HSE06 predicts that ordered Sr0.5Ca0.5 in R-3m, no. 166 has a near-Fermi-level density of states (DOS, window half-width ≈ 0.2 eV) of 1.175 states/eV per atom and a Fermi velocity averaged over the Fermi surface of 4.153 10⁵ m/s.
PBEsol predicts that VFeCoGe in F-43m, no. 216 has an average volume per atom of 11.4 Å³ per atom.
BEEF-vdW predicts that Sc4AuCu3 in P4/mmm, no. 123 (on the lattice of Sc4AuZn3) has a near-Fermi-level density of states (DOS, window half-width ≈ 0.2 eV) of 0.762 states/eV per atom.
PBEsol gives Au2Ge2BiSb in Pm, no. 6 (+0.5% uniaxial strain along [001]) a min. optical phonon freq. at Γ (imag. as negative) of 39.27 cm⁻¹.
HISS gives Sr2AlTaO6 in P4/mmm a computed band gap E_g of 3.33 eV.
r2SCAN predicts that Sr3PbS4 in Pm-3m, no. 221 has an effective mass of electrons of 0.20 m_e.
PBEsol predicts that Y2CN2O2 in P-3m1, no. 164 (+3% biaxial strain in the (0001) plane) (remark: without LO-TO splitting) has a highest optical phonon frequency at Γ of 2112 cm⁻¹.
DD-PBE0 predicts that ordered Al0.4In0.2Ga0.4As in Cm, no. 8 (+1.2% biaxial strain in the (010) plane) has a computed band gap E_g of 1.01 eV.
r2SCAN predicts that CdO in P3m1, no. 156 has a crystallographic density D_x of 6.538 g/cm3, an average distance from each atom to its closest neighbor of 2.194 Å, a length of lattice vector a of 3.603 Å, a c-axis length of 14.50 Å and an average Cd-site bond length (4 nearest neighbors) of 2.196 Å. Experiment gives CdO (Fm-3m) a density of 8.15 g/cm³ (293 K, crystalline).
r2SCAN predicts that NbZrCGe in P-6m2 has an average volume per atom of 15.4 Å³ per atom.
MS-B86bl gives Ca2CuO3 in Immm, no. 71 a near-Fermi-level density of states (DOS, window half-width ≈ 0.2 eV) of 0.118 states/eV per atom.
HSE06 predicts that Ga2CO in R-3m, no. 166 (on the lattice of Al2CO) has a computed smallest valence-to-conduction band gap at the same k-point of 0.670 eV.
LDA predicts that 3R-MoS2 has an average volume per atom of 16.9 Å³ per atom. Measurements on it find a volume of 17.68 Å³/atom (diffraction).
HSE06 gives MgTiRhIn in F-43m, no. 216 a computed band gap E_g of 0.84 eV.
r2SCAN predicts that ScMoSnN in P-6m2, no. 187 has a formation energy from the elements of -0.78 eV atom⁻¹.
r2SCAN gives α-Ta2C in P-3m1 an average volume per atom of 13.8 Å³ per atom. Experimentally, Ta2C (P-3m1) has a volume of 13.77 Å³/atom (293 K, diffraction).
r²SCAN+D3(BJ)-ATM predicts that Sc2MgO4 in R3m, no. 160 (remark: without LO-TO splitting) has a highest optical phonon frequency at Γ of 671 cm⁻¹.
TASK predicts that SnSi3Ge6 in Cm (+1.12% shear strain between [010] and [100]) has a computed smallest valence-to-conduction band gap at the same k-point of 1.230 eV.
evGW0@r²SCAN predicts that BeMg3S4 in I-42m, no. 121 has a computed smallest valence-to-conduction band gap at the same k-point of 5.378 eV.
PET-OMAD-S (machine-learned potential) gives Al7P4As3 in R3m, no. 160 a min. optical phonon freq. at Γ (imag. as negative) of 43.21 cm⁻¹.
HSE06 gives TiAg2Al3 in Pm, no. 6 a formation energy from the elements of -0.15 eV atom⁻¹.
PET-OMAD-S (machine-learned potential) gives L11 PtCu a min. optical phonon freq. at Γ (imag. as negative) of 109.7 cm⁻¹.
r2SCAN predicts that ordered In0.25Ga0.25Al0.5N in I-42m, no. 121 (+2.4% biaxial strain in the (001) plane) has a perpendicular strain ε_⊥ along the (001) normal of -2.953 %.
HSE06 gives InAu2ZnAl in P3m1 a formation energy from the elements of -0.24 eV atom⁻¹.